DFT results

Formula & Space group & System & Theory & Volume [A^3/atom] & experiment \\
\hline
WMoN$_2$ & P$\bar{3}$m1 & -0.5% isotropic strain within the (0001) plane & PBE & 10.1 & - \\
CrMoN$_2$ & P$\bar{3}$m1 & - & MACE-MPA-0 (machine-learned potential) & 9.3 & - \\
TaIrCo2 & P4/mmm & at 15 GPa & PET-MAD-S 1.6 (machine-learned potential) & 12.2 & - \\
tetrachlorotitanium & P2/c & - & PBE+D3(BJ) & 24.6 & TiCl4 (P21/c): volume 29.62 Å³/atom (150 K, diffraction) \\